Benchmark for Cs3Cu2I5 (Pnma)

Volume: calculated: rVV10 41.84 Å³/atom; B3LYP 49.39 Å³/atom; PBEsol 40.93 Å³/atom; MS2 43.3 Å³/atom; r2SCANh 43.63 Å³/atom; rev-vdW-DF2 41.58 Å³/atom; optB88-vdW 41.86 Å³/atom; PBE 45.8 Å³/atom; vdW-DF2 46.55 Å³/atom; HSE06+D3 39.83 Å³/atom; HSE06 45.19 Å³/atom; PBE0 45.02 Å³/atom; r2SCAN0 43.58 Å³/atom; r2SCAN 43.64 Å³/atom | experiment: 42.61 Å³/atom (diffraction)
Band gap: calculated: r2SCAN+rVV10, corrected for spin-orbit coupling 2.86 eV; r2SCAN 2.88 eV; HSE06 3.85 eV; B3LYP, on the r2SCAN+rVV10 structure 4.20 eV; PBE+D3 2.52 eV; PBE0 4.42 eV; PBE 2.33 eV; HSE06 with spin-orbit coupling, on the r2SCAN+rVV10 structure 3.68 eV; r2SCAN+D3 2.98 eV; PBEsol 2.46 eV; HSE06, on the r2SCAN+rVV10 structure 3.82 eV; HSE06+D3 3.98 eV; r2SCAN-L 2.71 eV; LAK 2.78 eV | experiment: 4.25 eV (optical gap, as the lowest-energy peak, at 10 K, by photoluminescence excitation spectroscopy, on a single crystal); 4.1 eV (optical gap, 300 K, lowest peak of the photoluminescence excitation spectrum); 3.8 eV (single crystal)